[vdW-DF-C09] intermetallic SrPd (space group R-3m, no. 166): density of electronic states g(E) within roughly 0.2 eV on either side of the Fermi level = 0.764 states/eV per atom
[WC] intermetallic Ti4PdAu (space group Cmmm, no. 65): density of electronic states g(E) within roughly 0.2 eV on either side of the Fermi level = 0.619 states/eV per atom
[r2SCAN+D4] Mg6Al2N (space group Fm-3m), on the lattice of Mg6Ga2N: density of electronic states g(E) within roughly 0.2 eV on either side of the Fermi level = 0.402 states/eV per atom
[DFT-HSE06] vanadium tungsten nitride (V2W3N5) (space group P-6m2, no. 187): density of electronic states g(E) within roughly 0.2 eV on either side of the Fermi level = 0.358 states/eV per atom
[mBEEF] orthorhombic NiGe (space group Pnma): density of electronic states g(E) within roughly 0.2 eV on either side of the Fermi level = 0.305 states/eV per atom
[r2SCAN+SOC] La3Te2S (space group P-3m1, no. 164), under 6 GPa pressure: density of electronic states g(E) within roughly 0.2 eV on either side of the Fermi level = 0.607 states/eV per atom
[LDA (VWN)] Y2AgO2 (space group I4/mmm): density of electronic states g(E) within roughly 0.2 eV on either side of the Fermi level = 0.212 states/eV per atom
[AM05] intermetallic Pd2Au2Zn (space group I4/mmm, no. 139): density of electronic states g(E) within roughly 0.2 eV on either side of the Fermi level = 0.253 states/eV per atom
[DFT-PBEsol] titanium gallium nitride (Ti2GaN) (space group R-3m, no. 166), strained +2.25% in shear between [1-100] and [0001]: density of electronic states g(E) within roughly 0.2 eV on either side of the Fermi level = 0.423 states/eV per atom, average Fermi velocity = 3.330 10⁵ m/s, E_strain = 2.094 meV per atom, σ_shear = 2.400 GPa
[N12] Ti2AlCu (space group P4/mmm), on the lattice of Ti2AlAg: density of electronic states g(E) within roughly 0.2 eV on either side of the Fermi level = 1.331 states/eV per atom, average Fermi velocity = 2.737 10⁵ m/s, largest local magnetic moment (spin contribution) = 0.000 μ_B
[optB88-vdW] intermetallic YRhAuCd (space group Pmmm, no. 47): density of electronic states g(E) within roughly 0.2 eV on either side of the Fermi level = 0.562 states/eV per atom, average Fermi velocity = 5.451 10⁵ m/s
[r2SCAN+rVV10] silver iron antimonide (AgFeSb) (space group P4/nmm, no. 129): density of electronic states g(E) within roughly 0.2 eV on either side of the Fermi level = 0.492 states/eV per atom, electron spin polarization in an energy window around E_F = -38.11 %, largest local magnetic moment (spin contribution) = 2.902 μ_B
[DFT (LDA)] intermetallic NbIn3 (space group I4/mmm, no. 139): density of electronic states g(E) within roughly 0.2 eV on either side of the Fermi level = 0.243 states/eV per atom, average Fermi velocity = 2.787 10⁵ m/s
[DFT-r2SCAN] Co2Ni4In2BC (space group I4/mmm, no. 139): density of electronic states g(E) within roughly 0.2 eV on either side of the Fermi level = 0.379 states/eV per atom, electron spin polarization in an energy window around E_F = -3.18 %, largest local magnetic moment (spin contribution) = 1.181 μ_B
[DFT-PBEsol] intermetallic NbRh2Cu (space group P4/mmm, no. 123): density of electronic states g(E) within roughly 0.2 eV on either side of the Fermi level = 0.246 states/eV per atom, average Fermi velocity = 4.894 10⁵ m/s, Hill shear modulus = 109.3 GPa, polycrystalline Young's modulus (Hill) = 285.7 GPa, elastic constant C11 = 351.6 GPa, elastic constant C12 = 169.0 GPa
[DFT-HSE06] NiTi martensite, uniaxial [100] strain of +2%: density of electronic states g(E) within roughly 0.2 eV on either side of the Fermi level = 0.316 states/eV per atom, average Fermi velocity = 3.945 10⁵ m/s
[DFT-PBEsol] Ti6InSn (space group P-6m2), on the lattice of Ti6InGe: density of electronic states g(E) within roughly 0.2 eV on either side of the Fermi level = 0.831 states/eV per atom
[DFT-PBEsol] CaMn2Sb2 (space group P21/m), on the lattice of CaMn2Bi2: density of electronic states g(E) within roughly 0.2 eV on either side of the Fermi level = 0.640 states/eV per atom, electron spin polarization in an energy window around E_F = -19.29 %, largest local magnetic moment (spin contribution) = 3.558 μ_B; vs expt.: unstrained CaMn2Sb2 (trigonal CaAl2Si2-type, P-3m1): ordered moment = 2.8 μB (for Mn, neutron diffraction)
[WC] intermetallic YZn2GaAl (space group Imm2, no. 44): density of electronic states g(E) within roughly 0.2 eV on either side of the Fermi level = 0.200 states/eV per atom
[DFT (LDA)] delafossite PdCoO2, uniaxial [1-100] strain of -0.75%: density of electronic states g(E) within roughly 0.2 eV on either side of the Fermi level = 0.168 states/eV per atom, average Fermi velocity = 5.121 10⁵ m/s
[DFT-PBEsol] calcium gold silicide (CaAuSi) (space group P-6m2, no. 187) (remark: doubtful: it relaxed to a cell whose proportions differ from the given one's by over 8%): density of electronic states g(E) within roughly 0.2 eV on either side of the Fermi level = 0.421 states/eV per atom, average Fermi velocity = 6.453 10⁵ m/s, direction-averaged Drude plasma frequency = 5.280 eV, in-plane Drude plasma frequency = 4.621 eV, intraband plasma frequency ω_p (E ∥ c) = 6.398 eV, direction-averaged resistivity scaling figure of merit (ρ_0λ) = 13.52 10⁻¹⁶ Ω m²
[DFT (LDA)] NiAs-type niobium(II) sulfide, biaxial ε_∥ = +1.5%, (10-10) plane: density of electronic states g(E) within roughly 0.2 eV on either side of the Fermi level = 0.663 states/eV per atom, average Fermi velocity = 5.128 10⁵ m/s, E_strain = 6.491 meV per atom, mean in-plane stress σ_∥ (positive = tensile) = 4.689 GPa
[vdW-DF3-opt2] vanadium cobalt silicide (VCo3Si4) (space group R3, no. 146): density of electronic states g(E) within roughly 0.2 eV on either side of the Fermi level = 0.906 states/eV per atom
[MS2] B2NAs (space group Pmn21, no. 31), constrained to the B2NP lattice: density of electronic states g(E) within roughly 0.2 eV on either side of the Fermi level = 0.027 states/eV per atom